[DFT (PBE)] MgO (space group Fm-3m), +4.5% biaxial strain in the (111) plane: volume = 10.4 Å³/atom [expt.: unstrained MgO (Fm-3m): volume 9.34 Å³/atom (diffraction)]